Calculated properties

Calculations on indium aluminum tungsten oxide (InAlWO6) (No. 163) with HSE06 yield a calculated E_gap of 4.05 eV.
Calculations on SrAg10Al2 (Fmmm) with r²SCAN yield a calculated E_gap of 0.00 eV.
Calculations on Sc6SiTe3S2 (No. 12) with HSE06 yield a calculated E_gap of 0.00 eV.
With r²SCAN, we obtain for the Fr-Li-Pb compound Fr3LiPb4 (No. 63) a calculated E_gap of 0.68 eV.
With HSE06, we obtain for calcium scandium osmium oxide (CaScOsO6) (No. 163) a calculated E_gap of 0.92 eV.
With r²SCAN, we obtain for the La-Mg-Fe-Al compound LaMgFeAl2 (No. 123) a calculated E_gap of 0.00 eV.
With r²SCAN, we obtain for NaZn3(CO3)4 (No. 155) a calculated E_gap of 0.00 eV.
Calculations on the Hf-Pt-In compound Hf2Pt2In (No. 127) with r²SCAN yield a calculated E_gap of 0.00 eV.
Calculations on Pr7C3I10 (No. 2) with HSE06 (remark: 4f levels left out) yield a calculated E_gap of 0.00 eV.
Calculations on orthorhombic CaTiO3 with HSE06 yield a calculated E_gap of 3.92 eV. In experiments on it, the band gap is 3.4 eV (n-type).
With r²SCAN+rVV10, we obtain for Ag2AlSbSe4 (No. 1) a calculated E_gap of 0.96 eV.
With r²SCAN+rVV10, we obtain for PdSeICl (P-1) a calculated E_gap of 0.73 eV.
Calculations on ordered RbBr0.8Cl0.2 (No. 139) with r²SCAN+rVV10 yield a calculated E_gap of 4.89 eV.
Calculations on epsilon-VO(PO4) (No. 9) with HSE06 yield a calculated E_gap of 3.31 eV.
With r²SCAN, we obtain for magnesium iridium platinum boride (MgIrPtB) (No. 38) a calculated E_gap of 0.00 eV.
With HSE06, we obtain for ordered CsBa0.5Sr0.5Br3 (No. 14) a calculated E_gap of 5.87 eV.
Calculations on C4H4Li2O6 (No. 20) with HSE06 yield a calculated E_gap of 6.24 eV.
Calculations on Hg3AsSe4Br (No. 186) with HSE06 yield a calculated E_gap of 1.91 eV. Experimentally, Hg3AsSe4Br (P63mc) has a band gap of 2.1 eV (optical absorption).
Calculations on C7H9CuMo3N5O10 (No. 11) with HSE06 yield a calculated E_gap of 2.72 eV.
Calculations on rubidium barium molybdenum fluoride (RbBaMoF6) (No. 163) with HSE06 yield a calculated E_gap of 4.07 eV.
Calculations on scandium titanium nickel germanide (Sc2TiNi4Ge4) (No. 71) with r²SCAN yield a calculated E_gap of 0.00 eV.
With HSE06, we obtain for Sr3ZnO4 (Cmmm) a calculated E_gap of 3.51 eV.
With HSE06, we obtain for Ag2MgSnTe4 (I-42m) a calculated E_gap of 0.84 eV.
With r²SCAN, we obtain for sodium strontium indium fluoride (NaSrInF6) (No. 163) a calculated E_gap of 6.42 eV.
Calculations on AgPtPS2 (No. 36) with r²SCAN yield a calculated E_gap of 0.44 eV.
Calculations on PSeCl (No. 12) with r²SCAN+rVV10 yield a calculated E_gap of 2.03 eV.
With HSE06, we obtain for zirconium nickel antimonide (Zr3Ni4Sb4) (No. 121) a calculated E_gap of 0.85 eV.
With HSE06, we obtain for Cs3Rb2Cl3F2 (No. 139) a calculated E_gap of 5.88 eV.
With r²SCAN+rVV10, we obtain for Ca6Te5Se (No. 12) a calculated E_gap of 1.91 eV.
With HSE06, we obtain for Bi2Cu3O8 (P21/c) a calculated E_gap of 0.00 eV.
Calculations on cobalt vanadium oxide (CoV3O8) (No. 1) with HSE06 yield a calculated E_gap of 2.21 eV.
With r²SCAN+U, we obtain for iron vanadium oxide (Fe2V3O8) (No. 36) a calculated E_gap of 0.73 eV.